Q: What does DFT-r2SCAN give for MoO₈W₃ (space group P1) (nonmagnetic calculation)?
A: The atomic volume is 11.0 Å^3/atom.

Q: What does DFT-r2SCAN give for AgZnPS4 (space group Pna21)?
A: The atomic volume is 20.9 Å^3/atom.
In experiments on it, the volume is 20.59 Å³/atom (diffraction).

Task: estimate the DFT-r2SCAN result for Na₂S₂Zn (space group Ibam).
Answer: atomic volume 20.9 Å^3/atom

Q: What does r2SCAN+rVV10 give for lithium aluminum telluride (space group P2₁/c)?
A: The atomic volume is 28.2 Å^3/atom.

Task: estimate the DFT-r2SCAN result for Ni₃Pt₂Th (space group P6/mmm).
Answer: atomic volume 15.6 Å^3/atom

Task: estimate the DFT-r2SCAN result for CaEu2H4Br2 (space group I4/mmm).
Answer: atomic volume 18.4 Å^3/atom

Q: What does r2SCAN+D4 give for Cd₃Cl₂Te₂ (space group I2₁3)?
A: The atomic volume is 29.0 Å^3/atom.

Q: What does DFT-PBE give for Ag₂BaS₄Sn (space group I222)?
A: The atomic volume is 26.1 Å^3/atom.
In the lab, it shows a volume of 24.78 Å³/atom (diffraction).

Task: estimate the r2SCAN+rVV10 result for F₂Pm₂S₃Y₂ (space group R3̄m).
Answer: atomic volume 19.4 Å^3/atom

Task: estimate the DFT-r2SCAN result for AuCs₃F₆ (space group C2/m).
Answer: atomic volume 23.2 Å^3/atom

Task: estimate the r2SCAN+U+rVV10 result for Mn₂O₄Sr (space group P2₁/c).
Answer: atomic volume 12.9 Å^3/atom

Q: What does DFT-r2SCAN give for Li2Mn2Hg13O3 (space group C2/m)?
A: The atomic volume is 20.4 Å^3/atom.

Task: estimate the r2SCAN+rVV10 result for CdTe (space group P-3m1).
Answer: atomic volume 33.6 Å^3/atom
When CdTe (F-43m) is measured, the volume is 34.01 Å³/atom (diffraction).

Q: What does DFT-r2SCAN give for Cr₂FeN₄ (space group Fd3̄m)?
A: The atomic volume is 9.8 Å^3/atom.

Task: estimate the DFT-r2SCAN result for Ni₂O₉Sr₆ (space group I4/m).
Answer: atomic volume 15.2 Å^3/atom

Q: What does DFT-r2SCAN give for Al₂HTi₆ (space group P3̄m1)?
A: The atomic volume is 14.8 Å^3/atom.

Q: What does DFT-HSE06 give for cesium hexafluoroantimonate (space group Fm3̄m)?
A: The atomic volume is 29.6 Å^3/atom.
Experimentally, CsSbF6 (R-3) has a volume of 18.62 Å³/atom (diffraction).

Q: What does r2SCAN+U+rVV10 give for FeCl3 (space group R-3c)?
A: The atomic volume is 21.1 Å^3/atom.
Experiment gives FeCl3 (R-3) a volume of 23.04 Å³/atom (diffraction).

Q: What does DFT-PBE give for K₂O₇Sc₄ (space group P3̄1m)?
A: The atomic volume is 14.5 Å^3/atom.

Q: What does DFT-r2SCAN give for HMg₂Sb (space group R3̄m)?
A: The atomic volume is 26.1 Å^3/atom.

Q: What does DFT-HSE06 give for Au₃KSe₂ (space group P3̄m1)?
A: The atomic volume is 30.7 Å^3/atom.

Task: estimate the DFT-r2SCAN result for ClLi₃S₄Ta₂ (space group R3̄m).
Answer: atomic volume 15.7 Å^3/atom

Task: estimate the DFT-r2SCAN result for F₄Lu₂O₃Zr (space group Aem2).
Answer: atomic volume 11.5 Å^3/atom

Q: What does r2SCAN+U give for MgMoO₆Se (space group P2₁3)?
A: The atomic volume is 15.5 Å^3/atom.